DFT results

compound & symmetry & case & experiment & theory & theoretical E$_{gap}$ [eV] \\
\hline
BaCaSn2O6 & P4/mmm & - & - & mBJ & 3.44 \\
PbGeO$_{2}$ & P4/nmm & - & - & HSE06@PBE & 1.99 \\
rutile SnO$_{2}$ & - & (001) biaxial strain, ε = +1% & unstrained SnO2 (rutile, P42/mnm): band gap = 3.5 eV & HSE06@PBE & 2.62 \\
Ca$_{2}$ZrSnO$_{6}$ & P4/mmm & fixed Pb$_{2}$ZrSnO$_{6}$ cell & - & GW (G₀W₀@PBE) & 3.56 \\
La2ZnTi3O10 & I-4m2 & - & - & GGA-PBE & 2.11 \\
Hf$_{2}$MoN$_{3}$ & Immm & - & - & GGA-PBE & 0.00 \\
Li$_{2}$TaNbO$_{6}$ & R3 & (0001) biaxial strain, ε = +2% & - & HSE06@PBE & 5.97 \\
ordered GaP$_{0.5}$As$_{0.5}$ & P3m1 & fixed Al$_{2}$PAs cell & unstrained GaP0.5As0.5 (alloy, F-43m): band gap = 2.0 eV (300 K) & PBE0@PBE & 2.22 \\
CdZn$_{5}$S$_{5}$Se & P3m1 & +1.6% equibiaxial strain in (10$\bar{1}$0), other strain components zero & - & PBEsol+D3(BJ) & 1.13 \\
InSc5Al2N8 & I-4m2 & - & - & r²SCAN & 2.87 \\
RuPdZn$_{2}$ & Pmm2 & (010) biaxial strain, ε = -0.5% & - & GGA-PBEsol & 0.00 \\
Mg$_{2}$CdZnSe$_{4}$ & Pm & +2% strain along [100], no Poisson relaxation & - & PBE0@PBE & 3.00 \\
ordered In$_{0.75}$Ga$_{0.25}$P & P$\bar{4}$3m & (001) biaxial strain, ε = -3% & In0.75Ga0.25P (P63mc): band gap = 1.6 eV (nanostructure, 10 K, photoluminescence assigned to band-to-band emission) & PBE+D3 & 0.87 \\
zinc-blende AlN & - & - & band gap = 5.34 eV (zincblende) & HSE06+D3(BJ) & 4.56 \\
ZrTaC$_{2}$ & Pmm2 & (001) biaxial strain, ε = -2.25% & - & GGA-PBE & 0.00 \\
Cs4ClBr3 & Cmmm & - & - & RPBE+D3 & 4.65 \\